Computed values

Within DFT (r2SCAN), orthorhombic scandium aluminum boride Sc3AlB4 (#47) is found to have a formation enthalpy of -0.76 eV atom⁻¹.
Within r2SCAN+U, tetragonal MoSb4O12 (#139) is found to have a formation enthalpy of -1.56 eV atom⁻¹.
monoclinic Y5SbTe5 (#12) was studied in r2SCAN+rVV10, where its ratio of absorption cross-section to particle volume for a small sphere suspended in water at wavelengths of 400 to 700 nm equals 7.5 μm²/μm³ and its ratio of absorption cross-section to particle volume for a small sphere suspended in water at wavelengths of 700 to 1350 nm equals 15 μm²/μm³.
hexagonal zirconium gold tin carbide Zr4AuSnC2 (#187) was studied in DFT (r2SCAN), where its Im ε_inter at ħω = 3 eV equals 13 and its Im ε_inter at ħω = 5 eV equals 10.
Within r2SCAN+rVV10, triclinic C20H24N2O14Rb2 (#2) is found to have an average net Bader charge per Rb atom of 0.90 e, an average net Bader charge per C atom of 0.50 e, an average net Bader charge per O atom of -1.26 e, an average net Bader charge per N atom of -1.26 e and an average net Bader charge per H atom of 0.35 e.
Within r2SCAN+rVV10, orthorhombic cesium actinium oxide Cs3AcO3 (#74) is found to have a shortest Ac–O distance of 2.37 Å and a shortest Cs–O distance of 2.85 Å.
V3CoNi4 (I4/mmm) was studied in DFT (r2SCAN), where its hyperbolic window width equals 0.00 eV and its mean imaginary part of the interband dielectric function from 800 to 2500 nm equals 54.
Within r2SCAN+rVV10, monoclinic PuI2Cl6 (#15) is found to have an average net Bader charge per Pu atom of 2.23 e, an average net Bader charge per I atom of 0.40 e and an average net Bader charge per Cl atom of -0.50 e.
rhombohedral samarium americium selenide SmAm4Se5 (#166) was studied in r2SCAN+rVV10, where its absolute local spin moment on Am with SOC included and 4f moments omitted equals 6.24 μB and its net spin magnetic moment with spin-orbit coupling, excluding 4f moments equals 26.89 μB per formula unit.
NaSc3(H2PO3)6(HPO3)2 (P-1) was studied in r2SCAN + spin-orbit coupling, where its valence-band spin splitting Δ_v equals 0.00 meV, its spin-splitting parameter α of the valence band equals 0.00 eV Å, its conduction-band spin splitting equals 0.00 meV and its spin-splitting coefficient α for conduction electrons equals 0.00 eV Å.
Within DFT (r2SCAN), Ti3RhN (Pm-3m) is found to have a DOS(E_F) of 0.66 per eV per atom.
Within DFT (r2SCAN), tetragonal tantalum aluminum germanide Ta5AlGe2 (#140) is found to have an Im ε_inter at ħω = 0.5 eV of 73, an Im ε_inter at ħω = 0.75 eV of 53, an Im ε_inter at ħω = 1 eV of 38, an Im ε_inter at ħω = 1.25 eV of 31, an Im ε_inter at ħω = 1.5 eV of 26 and an Im ε_inter at ħω = 2 eV of 20.
tetragonal lanthanum ruthenium iridium phosphide La2RuIr3P4 (#115) was studied in DFT (r2SCAN), where its 5d orbital population per Ir atom (occupied states) equals 7.9, its Ir 5d-band center vs. E_F (occupied states) equals -3.66 eV, its 3p orbital population per P atom (occupied states) equals 3.4 and its P 3p-band center vs. E_F (occupied states) equals -5.02 eV.
rhombohedral InTlBrCl (#160) was studied in r2SCAN+rVV10, where its m_e* in the ab plane equals 0.48 m₀ and its electron effective mass along the c axis equals 0.83 m₀.
rhombohedral NbKO3 was studied in DFT (r2SCAN), where its 3p orbital population per K atom (occupied states) equals 6.0, its occupied K 3p band center relative to the valence band maximum equals -11.12 eV, its 4d orbital population per Nb atom (occupied states) equals 2.6, its occupied Nb 4d band center relative to the valence band maximum equals -3.49 eV, its 2p orbital population per O atom (occupied states) equals 4.9 and its occupied O 2p band center relative to the valence band maximum equals -2.16 eV.
Ca2La6CoRu (Fm-3m) was studied in DFT (r2SCAN), where its L* (CIELAB colour) equals 78, its a* equals -1, its b* (CIELAB color) equals -1 and its C*_ab equals 1.
Within DFT (r2SCAN), HfZrSi (Fmmm) is found to have a ratio of absorption cross-section to particle volume for a small sphere suspended in water at wavelengths of 400 to 700 nm of 14 μm²/μm³ and a ratio of absorption cross-section to particle volume for a small sphere suspended in water at wavelengths of 700 to 1350 nm of 4.9 μm²/μm³.
triclinic lanthanum magnesium molybdenum oxide La2MgMoO6 (#2) was studied in r2SCAN+U, where its elastic tensor component C24 equals 12.5 GPa, its elastic tensor component C25 equals 3.7 GPa, its elastic tensor component C26 equals -4.8 GPa, its elastic tensor component C34 equals 26.9 GPa, its elastic tensor component C35 equals 9.0 GPa and its elastic tensor component C36 equals 5.2 GPa.
Within DFT (r2SCAN), tetragonal intermetallic CaPdPtIn2 (#129) is found to have an Im ε_inter at ħω = 3 eV of 6.4 and an Im ε_inter at ħω = 5 eV of 5.0.
tetragonal intermetallic Ag12GaSn3 (#123) was studied in DFT (r2SCAN), where its DOS(E_F) equals 0.29 per eV per atom.
Within r2SCAN+rVV10, monoclinic RhSbS3 (#11) is found to have a convex hull distance ΔE_hull of 100 meV atom⁻¹, an E_coh per atom of 3.98 eV atom⁻¹, a mass density of 5.17 g/cm3 and a heat of formation with spin-orbit effects included of -0.403 eV atom⁻¹.
orthorhombic intermetallic Mn6Co5Ru (#71) was studied in DFT (r2SCAN), where its elastic tensor component C44 equals 133 GPa, its elastic tensor component C55 equals 71.3 GPa and its elastic tensor component C66 equals 134 GPa.
triclinic KAmS2O8 (#2) was studied in DFT (r2SCAN), where its convex hull distance ΔE_hull equals 9 meV atom⁻¹, its E_coh per atom equals 4.78 eV atom⁻¹, its mass density equals 4.90 g/cm3 and its heat of formation with spin-orbit effects included equals -2.141 eV atom⁻¹.
Within DFT (r2SCAN), orthorhombic intermetallic NiCu (#65) is found to have a mean imaginary part of the interband dielectric function from 800 to 2500 nm of 39.
Within DFT (r2SCAN), hexagonal intermetallic YPdPt4 (#187) is found to have an Im ε_inter at ħω = 0.5 eV of 81, an Im ε_inter at ħω = 0.75 eV of 43, an Im ε_inter at ħω = 1 eV of 48, an Im ε_inter at ħω = 1.25 eV of 39, an Im ε_inter at ħω = 1.5 eV of 31 and an Im ε_inter at ħω = 2 eV of 21.
Within r2SCAN+rVV10 shifted to the HSE06 gap, monoclinic SiCl4 (#14) is found to have a lowest photon energy with direct absorption coefficient α_dir ≥ 1 μm⁻¹ of 7.48 eV, a theoretical optical absorption onset relative to E_g of 0.40 eV, a lowest photon energy with direct absorption coefficient α_dir ≥ 10 μm⁻¹ of 7.67 eV, a direct absorption coefficient at 589 nm of 0.00 per μm and a theoretical maximum power conversion efficiency of a 0.5 μm thick solar cell from direct absorption of 0.0 %.
Within DFT (r2SCAN), cubic intermetallic MgHfFe4 (#216) is found to have a spontaneous magnetization of 1.11 T and a spin polarization at the Fermi level of -68 %.
Within DFT (r2SCAN), trigonal barium magnesium platinum silicide BaMgPt2Si2 (#164) is found to have an Im ε_inter at ħω = 3 eV of 8.9 and an Im ε_inter at ħω = 5 eV of 6.3.
Within r2SCAN+rVV10, monoclinic C7H12O4 (#5) is found to have a volume per atom of 8.2 A^3/atom. When C7H12O4 (C2) is measured, the volume is 8.67 Å³/atom (173 K, diffraction).
trigonal CrAlAsO6 (#163) was studied in r2SCAN+U, where its K_0 equals 219 GPa.
trigonal Cs3SrB2O6 (#164) was studied in hybrid DFT (HSE06), where its theoretical band gap equals 0.00 eV.
Within DFT (r2SCAN), orthorhombic intermetallic BaPt3Al5 (#63) is found to have a free-carrier plasma energy without interband screening of 4.38 eV, a smallest eigenvalue of the unscreened plasma frequency tensor of 2.40 eV, a lowest plasmon energy of 13.09 eV, a localized surface plasmon resonance quality factor −ε_1/ε_2 at 633 nm of 0.80, a solar absorptance of an opaque sample of 38 % and a luminous transmittance T_lum for a 10 nm thin film of 42 %.